With HSE06, we obtain for triclinic W<sub>2</sub>ZrNbC<sub>4</sub> (space group #2) (remark: doubtful: it includes the strain energy of another functional's geometry) a formation energy from the elements of -0.32 eV atom⁻¹.
Calculations on HfZrN2O (space group I4mm) with B3PW91 yield a V/N of 17.4 Å³/atom.
Calculations on tetragonal ScSb<sub>2</sub>O<sub>4</sub>Cl (space group #123) with PBEsol yield a formation energy from the elements of -2.08 eV atom⁻¹.
Calculations on monoclinic Bi<sub>2</sub>Sn<sub>2</sub>InTl (space group #8) with PET-OMat-S (machine-learned potential) yield a bulk elastic modulus of 38 GPa.
Calculations on 3C-SiC with HSE06 yield a computed bandgap energy of 2.25 eV. Experimentally, SiC (F-43m) has a band gap of 2.3 eV (3C, indirect).
With PBEsol, we obtain for monoclinic RuY<sub>2</sub>LiO<sub>6</sub> (space group #14) (at the lattice parameters of LiLa<sub>2</sub>RuO<sub>6</sub>) (remark: doubtful) a hole conductivity effective mass (directional harmonic mean) of 2.190 m_0.
Calculations on tetragonal ScCuS<sub>2</sub> (space group #122) with BEEF-vdW yield a V/N of 21.7 Å³/atom. Experiment gives ScCuS2 (P3m1) a volume of 18.40 Å³/atom (diffraction).
Calculations on triclinic C<sub>6</sub>H<sub>4</sub>ClNO<sub>2</sub> (space group #2) (at a pressure of 1.5 GPa) with HSE06+D3 yield an electron effective mass of 1.26 m_0.
With PET-OMat-S (machine-learned potential), we obtain for monoclinic V<sub>5</sub>Se<sub>2</sub>S<sub>2</sub> (space group #12) (+2.4% biaxial strain parallel to (001)) a V/N of 15.6 Å³/atom.
Calculations on tetragonal Ta<sub>8</sub>Si (space group #139) with MACE-MPA-0 (machine-learned potential) yield a V/N of 17.6 Å³/atom.
Calculations on hexagonal Sc<sub>3</sub>Sb<sub>2</sub>Te (space group #194) (+1% [1-100] uniaxial strain) with PBEsol yield an electronic DOS in a window of about ±0.4 eV centered on the Fermi energy of 0.405 states/eV per atom, an E(ε) − E(0) of 0.556 meV per atom and a σ (uniaxial, tension positive) of 0.780 GPa.
With MACE-MPA-0 (machine-learned potential), we obtain for orthorhombic Ni<sub>2</sub>MgO<sub>3</sub> (space group #71) a V/N of 9.6 Å³/atom.